trigonal Mn4Sn2CN (space group P-3m1, No. 164)
functional: SCAN
remark: doubtful: it includes the strain energy of another functional's geometry
formation energy: 0.0 eV per atom

KSbS2 (space group R-3m)
functional: MACE-MPA-0+D3(BJ) (machine-learned potential)
lowest optical phonon at the zone centre (negative if imaginary): 58.35 cm⁻¹

monoclinic TaNbO5 (space group P2/m, No. 10), -1% isotropic strain within the (100) plane
functional: PBEsol
remark: doubtful
mean electron effective mass: 0.65 electron masses

orthorhombic PdNiB2 (space group Pmn21, No. 31)
functional: PET-OMat-S (machine-learned potential)
remark: without LO-TO splitting
highest zone-center phonon frequency: 759 cm⁻¹

FeCoB2 (space group P21/m), -3% biaxial strain in the (100) plane
functional: PBEsol
lattice constant a: 4.042 Å
lattice constant b: 2.912 Å
lattice constant c: 5.026 Å
density: 7.657 g/cm³
mean distance to the nearest neighbour: 1.924 Å
shortest distance from Co to its first shell of neighbours: 2.049 Å

orthorhombic TaNbAsP (space group Imm2, No. 44), -3.6% isotropic strain within the (010) plane
functional: PBEsol
longest distance from P to its first shell of neighbours: 2.530 Å
strain normal to the (010) plane: 3.580 %

monoclinic FeCuB8 (space group C2/m, No. 12)
functional: PBEsol
formation energy: 0.2 eV per atom

NaAs (space group P212121)
functional: PBEsol
shear modulus (Hill average): 9.71 GPa
Young's modulus (Hill average): 25.77 GPa
Poisson's ratio (Hill average): 0.328
longitudinal speed of sound in a polycrystal: 3.334 km/s
transverse speed of sound in a polycrystal: 1.688 km/s

RuCo8Ni (space group P3m1)
functional: WC
net magnetic moment: 1.3 μB per atom

Li2TaNbO6 (space group R3)
functional: LDA
mean electron effective mass: 1.20 electron masses

orthorhombic WMo3S8 (space group Imm2, No. 44), +2.4% isotropic strain within the (010) plane
functional: PBE+D3(BJ)
longest distance from S to its first shell of neighbours: 2.425 Å
strain normal to the (010) plane: -0.784 %

tetragonal Bi2CoAlO6 (space group P4/mmm, No. 123)
functional: PBE
remark: doubtful
net magnetic moment: 0.0 μB per atom

cubic ThO2 (space group Fm-3m, No. 225)
functional: r2SCAN+D3(BJ)-ATM
lowest optical phonon at the zone centre (negative if imaginary): 273.7 cm⁻¹
mean electronic relative permittivity: 4.512
long-wavelength refractive index (mean over directions): 2.124
birefringence (extraordinary less ordinary index): 0.000
experiment: electronic permittivity 4.7 (295 K, infrared ellipsometry), refractive index 2.1113 (at 589 nm)

vacancy-ordered double perovskite Cs2SnCl6, -1% isotropic strain within the (001) plane
functional: PBE
static dielectric constant: 6

trigonal HfSSe (space group P3m1, No. 156), -1% isotropic strain within the (0001) plane
functional: MACE-MPA-0+D3(BJ) (machine-learned potential)
volume: 22 Å³ per atom

MoCo2B4 (space group Immm)
functional: LDA
remark: doubtful: it includes the strain energy of another functional's geometry
formation energy: -0.5 eV per atom

A15 Mo3Os (space group Pm-3n), +2.4% biaxial strain in the (001) plane
functional: PBEsol
density of states within about 0.2 eV of the Fermi level: 1.059 states/eV per atom
energy relative to the unstrained cell: 30.88 meV/atom
mean in-plane stress, positive in tension: 12.98 GPa

orthorhombic SnMoO4F2 (space group Pmmm, No. 47), pressure: 2 GPa
functional: PBE
lattice constant a: 3.829 Å
lattice constant b: 4.114 Å
lattice constant c: 7.807 Å
density: 4.275 g/cm³
mean distance to the nearest neighbour: 1.911 Å

monoclinic TiPtSe4 (space group P2/m, No. 10)
functional: PBE+D3(BJ)
formation energy: -0.7 eV per atom

Sr3ReCrO7 (space group I4mm)
functional: PBE+U
lattice constant a: 3.920 Å
lattice constant c: 21.09 Å

orthorhombic Ti2MoN3 (space group Immm, No. 71)
functional: PBE
volume: 10 Å³ per atom

cubic Na2InAl (space group F-43m, No. 216)
functional: LDA
calculated band gap: 0.0 eV

trigonal InGaSb2 (space group P3m1, No. 156)
functional: MACE-MPA-0 (machine-learned potential)
volume: 33 Å³ per atom

fluorite-type Al2Cu, -2% isotropic strain within the (001) plane
functional: PET-OMAD-S (machine-learned potential)
remark: without LO-TO splitting
highest zone-center phonon frequency: 311 cm⁻¹